First-principles data

When aluminum on the titanium site in ordered Hf0.25Ti0.75O2 (P-1, triclinic) (most favourable growth environment for this defect, position 2i, (x, y, z) = (0.23, 0.79, 0.52)) is calculated with r²SCAN with HSE06 band edges, the formation energy with the Fermi level at midgap is 0.63 eV.

We ran DFT (r2SCAN) on Ta2Fe3Pt (P63/mmc) and found that its EFG asymmetry (Ta) is 0.13.

We ran r²SCAN + spin-orbit coupling on PtRh6Ni2 (C2/m, monoclinic) and found that its MAE/V is 3.07 MJ/m³, its magnetic anisotropy energy (MAE) is 1.2 meV per magnetic atom, its μ₀H_a is 19 T, its magnetic hardness parameter is 4.71 and its theoretical (BH)_max is 35 kJ/m³.

When cubic In2O3(100) covered by cubic SnTe(100) is calculated with r²SCAN+rVV10, the work of separation W_sep is 0.96 J m⁻² and the interfacial dipole is -0.70 eV.

We ran r²SCAN with HSE06 band edges on Nb on Hf's site in Ba4Hf3O10 (I4/mmm) (site 2a at 0 0 0, in the growth that favours it most) and found that its formation energy with the Fermi level at midgap is -1.10 eV.

We ran DD-RSH-CAM on silicon on the gallium site in ordered CuGaTe0.5S1.5 (C2, monoclinic) and found that its (-/+) CTL above the VBM is 2.03 eV and its (-/+) CTL below the CBM is 0.21 eV.

When CuNb3O8 (P21/c) (on the r2SCAN structure) is calculated with G0W0@r²SCAN, the calculated smallest valence-to-conduction band separation at the same k-point is 1.29 eV. In experiments on it, the smallest direct gap is 1.45 eV (powder, optical absorption edge).

We ran DFT (r2SCAN) on 189Os Mössbauer spectroscopy of Os2BiO6 (C2/c, monoclinic) and found that its Mössbauer quadrupole coupling of osmium is 12.13 mm/s, its Vzz(Os) is 17.0 ×10²¹ V/m² and its EFG asymmetry (Os) is 0.76.

When the 197Au Mössbauer spectrum of Au2InAl3 (P-4m2) is calculated with DFT (r2SCAN), the Mössbauer quadrupole splitting of gold is 0.25 mm/s, the Vzz(Au) is 2.05 ×10²¹ V/m² and the EFG asymmetry (Au) is 0.92.

When C13H9N4S3 (P-1, triclinic) is calculated with r²SCAN+rVV10, the per-atom electron population of the occupied H(1s) states is 0.7.

We ran r²SCAN + spin-orbit coupling on CuRh9Mn2 (P4/mmm, tetragonal) and found that its MAE/V is 0.56 MJ/m³ and its magnetic anisotropy energy (MAE) is 0.29 meV per magnetic atom.

When Ti2La3Sr2O10 (Pm, monoclinic) is calculated with r²SCAN+U, the nearest-neighbour bond length d(Ti–O) is 1.89 Å, the nearest-neighbour bond length d(La–O) is 2.28 Å and the nearest-neighbour bond length d(Sr–O) is 2.48 Å.

We ran DFT (r2SCAN) on 193Ir Mössbauer spectroscopy of GaIrNiHf (F-43m, cubic) and found that its Mössbauer quadrupole splitting of iridium is 0.18 mm/s, its Vzz(Ir) is 1.16 ×10²¹ V/m² and its EFG asymmetry (Ir) is 0.00.

When ZnMnSc2C (P4/mmm, tetragonal) is calculated with DFT (r2SCAN) (remark: With all its spins parallel, the crystal lies 288 meV per spin above this order in r2SCAN, which is far more than in the model. So its spins don't follow the model, and none of these values can be relied on), the maximum magnon velocity is 79 km/s and the minimum spin-wave velocity is 65 km/s.

We ran DFT (r2SCAN) on the neutral cobalt vacancy in CoMn2Ge (Imm2, orthorhombic) (under cobalt-rich conditions) and found that its defect formation enthalpy ΔHf is 0.61 eV.

We ran r²SCAN + spin-orbit coupling on RhFe5Ta6 (Immm, orthorhombic) and found that its MAE/V is 0.095 MJ/m³ and its magnetic anisotropy energy (MAE) is 0.021 meV per magnetic atom.

We ran r²SCAN+rVV10 on CaLa2SnO (P4/mmm) and found that its position of the lowest plasmon resonance is 7.92 eV.

We ran HSE06 + spin-orbit coupling on Al5Mo (P6_322, hexagonal) and found that its intrinsic Seebeck coefficient at 600 K is 5 μV K⁻¹.

We ran r²SCAN+rVV10 with HSE06 band edges on R-3m Ba3Nb2O8(0001) on Fm-3m PbS(100) (remark: this method missed its lab check) and found that its CBM of Ba3Nb2O8 relative to PbS is 2.78 eV.

We ran r²SCAN with HSE06 band edges on vanadium on the gallium site in ordered In0.75Ga0.25N (Cm, monoclinic) (chemical potentials set by the host's decomposition products) (remark: further charges may be stable; Its formation energy is below zero at every Fermi level, so either the crystal takes up this defect in bulk, or a competing phase that would limit it isn't listed) and found that its defect formation energy of the +2 charge state for EF at the valence band edge is -2.10 eV, its defect formation energy of the +1 charge state for EF at the valence band edge is -1.11 eV and its defect formation energy of the 0 charge state for EF at the valence band edge is -0.11 eV.

When CaCuIrO5 (P1) is calculated with DFT (r2SCAN), the rms vibrational amplitude of Ca in the a direction at 298 K is 0.084 Å, the square root of the b-axis mean-square displacement of Ca at 298 K is 0.088 Å, the u_rms,∥c(Ca, 298 K) is 0.109 Å, the rms vibrational amplitude of Cu in the a direction at 298 K is 0.090 Å, the square root of the b-axis mean-square displacement of Cu at 298 K is 0.080 Å and the u_rms,∥c(Cu, 298 K) is 0.081 Å.

When F on O's site in Ba4RhSbO8 (Cmmm) (site 4i at 0 0.16 0, in the growth that favours it most) is calculated with r²SCAN with HSE06 band edges (remark: further charges may be stable), the formation energy with the Fermi level at midgap is 0.27 eV.

When VSbO5 (C2/c, monoclinic) (for T = 300 K) is calculated with DFT (r2SCAN), the phononic part of the thermal conductivity is 5.2 W/m-K, the phonon thermal conductivity of the isotopically pure crystal is 5.2 W/m-K, the κph with boundary scattering for 100 nm grains is 4.2 W/m-K, the lattice thermal diffusivity αL is 2.5 mm²/s and the mode-heat-capacity-weighted average anharmonic linewidth as a percentage of frequency is 2.2.

We ran r²SCAN+rVV10 on the 197Au Mössbauer spectrum of AgAuAl2Te4 (I-42m) and found that its Mössbauer quadrupole splitting of gold is -0.67 mm/s, its Vzz(Au) is -6.34 ×10²¹ V/m² and its EFG asymmetry (Au) is 0.00.

We ran r²SCAN + spin-orbit coupling on Co7As4 (Amm2, orthorhombic) and found that its MAE/V is 0.0072 MJ/m³ and its magnetic anisotropy energy (MAE) is 0.0015 meV per magnetic atom.

When IrRaCl6 (C2/c, monoclinic) is calculated with r²SCAN+rVV10, the abs(m_spin) on Ir (SOC) is 0.10 μB.

When niobium on the titanium site in ordered inverse spinel zinc orthotitanate (growth conditions most conducive to defect formation) is calculated with r²SCAN with HSE06 band edges (remark: further charges may be stable), the formation energy with the Fermi level at midgap is -0.79 eV.

When InCdAsS (R3m, rhombohedral) is calculated with r²SCAN+rVV10, the F_vib(200 K) is 0.0 meV/atom.

When holes in Cs2PdH4 (P42/mnm) is calculated with HSE06 + spin-orbit coupling (remark: The holes are so heavy that they may hop rather than move in bands, which the calculation assumes), the S at carrier concentration 1e+18 cm⁻³ and T = 900 K is 882 μV K⁻¹, the S at carrier concentration 1e+19 cm⁻³ and T = 900 K is 683 μV K⁻¹, the S at carrier concentration 1e+20 cm⁻³ and T = 900 K is 485 μV K⁻¹ and the S at carrier concentration 1e+21 cm⁻³ and T = 900 K is 285 μV K⁻¹.

We ran HSE06 + spin-orbit coupling on n-type carriers in SbAs3Se6 (P2_1/m, monoclinic) and found that its S at carrier concentration 1e+21 cm⁻³ and T = 300 K is -16 μV K⁻¹.

When Ni56Y36Si8 glass (at.%) is calculated with DFT (r2SCAN) (remark: a learned potential made the glass; the density missed its lab check), the elastic modulus is 63.826 GPa, the mean coordination by solid-angle shells is 11.307 and the mean bond length by solid-angle shells is 2.865 Å.

When AuLa2 (I4/mcm, tetragonal) is calculated with DFT (r2SCAN), the Vzz(La) is 12.4 ×10²¹ V/m², the EFG asymmetry (La) is 0.21, the unsigned quadrupole coupling constant (QCC) of La is 62.0 MHz, the highest-frequency La NQR line is 13.2 MHz, the Vzz(Au) is 7.45 ×10²¹ V/m² and the EFG asymmetry (Au) is 0.00.